Calculated properties

Task: estimate the optB88-vdW result for Cu2WS2Se2 (Cmm2) (remark: doubtful: it includes the strain energy of another functional's geometry).
Answer: E_form -0.39 eV atom⁻¹

Q: What does LDA give for a (100) film of CaPd2As2 (about 9 Å thick (on the ordered crystal's own axes), with Sb for the outermost As)?
A: The E_vac − E_F is 4.46 eV.

Experimentally, bulk BaCd2As2 (P-3m1) has a band gap of 0.73 eV (powder, photoluminescence).
Q: What does GGA-PBEsol give for a (10-11)-oriented surface of CaAl2Si2-type BaCd2As2 (P-3m1) (6.9 Å slab)?
A: The calculated band gap is 0.58 eV.

Task: estimate the GGA-PBEsol result for a neutral P vacancy (site 3 of 6) in GaAl5P6 (P1) (48-atom cell).
Answer: calculated largest spacing between adjacent energy levels near the Fermi level 0.911 eV and calculated electronic gap between occupied and empty levels 0.000 eV

Q: What does PET-OMat-S (machine-learned potential) give for In3AlGa2As3Sb3 (P31m)?
A: The G_VRH is 21.03 GPa, the modulus of elasticity (Hill average) is 54.25 GPa, the ω_max(Γ) of the simulation cell is 272.0 cm-1 and the mixing energy relative to InGaAsSb and InAlAsSb in the P3m1 structure is 0.694 meV/atom.

Q: What does PBE+D3(BJ) give for a sheet of WMoS4 (Pm) (1-layer)?
A: The mean nearest-neighbour (NN) spacing is 2.405 angstrom, the thickness d from the bottommost to the topmost atom is 3.143 angstrom, the a is 3.156 angstrom and the cell length b is 5.468 angstrom.

As measured, WC (P-6m2) has a mean surface energy of 2.8 J/m².
Q: What does GGA-PBE give for a (10-10)-oriented surface of tungsten carbide (WC) (P63/mmc) (12.6 Å slab)?
A: The surface energy γ is 2.48 J m⁻².

Task: estimate the PET-MAD-S 1.6+D3(BJ) (machine-learned potential) result for Ga2ScAlSe6 (R3).
Answer: G_VRH 22.74 GPa, modulus of elasticity (Hill average) 62.00 GPa, ω_max(Γ) of the simulation cell 301.9 cm-1, ν (Hill average) 0.363, v_L (polycrystal) 4.482 km/s and S-wave velocity of the polycrystalline material 2.078 km/s

Task: estimate the vdW-DF-C09 result for Vac_O (q = 0) (site 5 of 9) in Pb3Ti2SnO9 (Pm) (30-atom supercell, elemental reference states) (remark: doubtful: it includes the strain energy of another functional's geometry).
Answer: formation energy E_f 5.38 eV

Q: What does GGA-PBEsol give for the (110) surface of Fe2PtNi (Pmmm) (4.2 Å film)?
A: The N(E) within ~0.2 eV of E_F is 1.107 states/eV per atom, the electron spin polarization in an energy window around E_F is -62.41 % and the largest local magnetic moment (spin contribution) is 2.982 μB.

Q: What does GGA-PBEsol give for Sb_Si (site 2 of 3) in SnSi3C4 (P3m1) (1 in every 12 substituted) (remark: doubtful)?
A: The ΔE_sub is 3.91 eV.

Q: What does GGA-PBEsol give for Sn_Ge (4-fold site) in BaHfGe2Cl (Cc) (x_Sn = 12.5%)?
A: The N(E) within ~0.4 eV of E_F is 0.429 states/eV per atom.

Q: What does LDA give for a (11-20)-oriented surface of SnCdTe2 (R-3m) (4.3 Å slab)?
A: The electron affinity (EA) is 4.33 eV.

Q: What does GGA-PBE give for Vac_Si (q = 0) (site 2 of 7) in Ge3Si7 (P1) (30 atoms per supercell)?
A: The average outward displacement of the defect's nearest neighbors is -0.317 angstrom and the max. displacement of host atoms is 0.666 angstrom.

Q: What does r2SCAN+D3(BJ) give for Au2CuSn3 (Cmc21)?
A: The N(E) within ~0.4 eV of E_F is 0.341 states/eV per atom.

Q: What does GGA-PBE give for a (110) film of Sc2BC2 (approximately 9 Å thick, with Li on the outermost Sc sites)?
A: The mean nearest-neighbour (NN) spacing is 1.723 angstrom, the thickness d from the bottommost to the topmost atom is 7.100 angstrom and the nearest-neighbour separation between a substitutional atom and the host film is 2.118 angstrom.

Task: estimate the GGA-PBE result for a neutral O interstitial in rock-salt ZrN (Fm-3m) (32-atom cell, N-rich).
Answer: formation energy E_f -0.13 eV

Task: estimate the r²SCAN result for inverse spinel magnesium gallate (Imma).
Answer: calculated largest spacing between adjacent energy levels near the Fermi level 3.445 eV and calculated electronic gap between occupied and empty levels 3.445 eV

Q: What does GGA-PBE give for a (100)-oriented surface of aluminum antimonide (AlSb) (I-4m2) (10.9 Å slab)?
A: The N(E) within ~0.2 eV of E_F is 0.433 states/eV per atom.

Q: What does GGA-PBE give for F_O (next to 1 Zr) in PZT 50/50 (Pb2ZrTiO6) (P4mm) (1 in every 24 substituted) (remark: doubtful: the moment doesn't fit the electron count, so bands are partly filled on this k-mesh)?
A: The net magnetic moment of the simulation cell (spin only) is 0.704 μB and the largest local magnetic moment (spin contribution) is 0.146 μB.

Task: estimate the rSCAN result for Na substituting for La in CsCl-type LaHg (Pm-3m) (1 in 16) (remark: doubtful: it includes the strain energy of another functional's geometry).
Answer: ΔE_sub 0.46 eV

Task: estimate the GFN1-xTB (tight binding) result for InGa2Al3As5P (Cm).
Answer: atomic volume 22.8 Å³/atom

Task: estimate the r²SCAN result for CdAl2SO3 (R-3m).
Answer: E_form -2.15 eV atom⁻¹

Task: estimate the PBE+D3(BJ) result for Ta2Se4S (Cm).
Answer: atomic volume 21.9 Å³/atom

Experimentally, GaP (F-43m) has a volume of 20.24 Å³/atom (diffraction).
Task: estimate the GGA-PBEsol result for wurtzite gallium phosphide (P63mc).
Answer: atomic volume 20.1 Å³/atom

Task: estimate the LDA result for Bi5Sb3Te3Se3 (Cm).
Answer: E_form -0.15 eV atom⁻¹

Task: estimate the MACE-MPA-0 (machine-learned potential) result for a (110)-oriented surface of Li4SrN2 (I41/amd) (5.4 Å slab).
Answer: surface energy γ 1.03 J m⁻²

Q: What does GGA-PBE give for the (110) surface of C49 HfSi2 (Cmcm) (10.7 Å film)?
A: The mean nearest-neighbour (NN) spacing is 2.528 angstrom, the height difference between the highest and lowest nuclei in the film is 9.458 angstrom and the minimum atomic pair distance r_min is 2.396 angstrom.

Task: estimate the PET-MAD-S 1.6 (machine-learned potential) result for In2Al2Ga4As5N3 (Pm).
Answer: E_form -0.31 eV atom⁻¹

Q: What does GGA-PBEsol give for a (11-20)-oriented surface of HgZnSe2 (P3m1) (6.2 Å slab)?
A: The surface energy γ is 0.23 J m⁻².

Q: What does RPBE+D3 give for a (001)-oriented surface of LiAlSi (P4/nmm) (13.2 Å slab)?
A: The surface energy γ is 0.58 J m⁻².

Task: estimate the LDA result for a (10-10)-oriented surface of Ta2NbC3 (P-3m1) (8.1 Å slab).
Answer: mean nearest-neighbour (NN) spacing 2.061 angstrom, height difference between the highest and lowest nuclei in the film 6.900 angstrom and minimum atomic pair distance r_min 1.982 angstrom